| Compound | Symmetry | System | Functional | Remark | Result | experiment |
|---|---|---|---|---|---|---|
| tetragonal CdFPPb | P4/nmm | - | rVV10 | - | computed electronic band gap 0.64 eV | - |
| orthorhombic AgCo$_{3}$ | Pmmm | -1.5% isotropic strain within the (001) plane | PBEsol | - | lattice parameter along the a axis 2.559 angstrom; b lattice parameter 3.410 angstrom; cell length c 5.480 angstrom; density 9.889 g/cm^3; mean NN distance 2.399 angstrom; d$_{min}$(Ag–first shell) 2.559 angstrom | - |
| tetragonal Si$_{3}$Sn | P$\bar{4}$m2 | (001) biaxial strain, ε$_{∥}$ = +3%, ε$_{⊥}$ = 0 | LDA | without LO-TO splitting | highest Γ-point phonon frequency 424 cm^-1 | - |
| cubic perovskite YAlO3 | Pm-3m | - | HSE06@PBE | - | computed electronic band gap 4.71 eV | - |
| orthorhombic Al$_{3}$As$_{2}$GaSb$_{2}$ | Cmm2 | +3.6% isotropic strain within the (001) plane | PBEsol | - | volume per atom 26.8 Å^3/atom | - |
| GeSb$_{2}$SeTe$_{3}$ | - | two-dimensional crystal, +1.2% in-plane biaxial strain | PBEsol | doubtful | E$_{vac}$ − E$_{VBM}$ 5.09 eV | - |
| trigonal AlGaInSb$_{3}$ | P3m1 | (0001) biaxial strain, ε$_{∥}$ = +1.5%, ε$_{⊥}$ = 0 | PBE | - | mean NN distance 2.739 angstrom; d$_{min}$(Al–first shell) 2.713 angstrom; maximum distance from Al to its first-shell neighbors 2.767 angstrom | - |
| LiCuMn2O4 | P-1 | - | PBE | doubtful: the gap is so narrow that the bands may be inverted | conduction-band effective mass 0.79 m₀ | - |
| 2H-zinc sulfide | - | - | PBEsol | - | shear modulus (VRH average) 33.87 GPa; Young's modulus E in the Hill approximation 89.02 GPa; elastic constant C$_{11}$ 128.2 GPa; elastic constant C$_{12}$ 61.93 GPa; elastic constant C$_{13}$ 47.08 GPa | shear modulus 33.3 GPa (single crystal), Young's modulus 87.3 GPa (single crystal), C11 131.2 GPa, C12 59 GPa (single crystal, ultrasonic), C13 50.9 GPa |
| rhombohedral Co$_{3}$NiRu$_{3}$ | R3m | +3% uniaxial deformation along [0001] | PBEsol | - | lattice parameter along the a axis 2.570 angstrom; cell length c 44.34 angstrom; density 10.58 g/cm^3; mean NN distance 2.524 angstrom; d$_{min}$(Co–first shell) 2.467 angstrom; maximum distance from Co to its first-shell neighbors 2.626 angstrom | - |
| tetragonal AgSi$_{2}$ | I4/mcm | at the lattice parameters of CuSi$_{2}$ | optB86b-vdW | - | computed electronic band gap 0.00 eV | - |
| spinel CdS$_{4}$Y$_{2}$ | - | -0.5% isotropic strain within the (001) plane | PBEsol | doubtful | average electronic part of the relative permittivity 6.464; directionally averaged long-wavelength refractive index 2.542 | - |
| monoclinic AlIn$_{2}$P$_{5}$Sb$_{2}$ | Cm | - | SevenNet-l3i5 (machine-learned potential) | doubtful: it relaxed to a cell whose proportions differ from the given one's by over 8% | volume per atom 26.2 Å^3/atom | - |
| trigonal Sn$_{2}$Te$_{3}$Zn | P$\bar{3}$m1 | - | PBE | - | E$_{f}$ -0.23 eV/atom | - |
| trigonal Mo$_{2}$S$_{2}$SeTe | P3m1 | - | LDA | doubtful | conduction-band effective mass 0.73 m₀ | - |
| trigonal Mn$_{2}$Te$_{3}$Zn | P$\bar{3}$m1 | - | PBEsol | doubtful: it includes the strain energy of another functional's geometry | E$_{f}$ -0.02 eV/atom | - |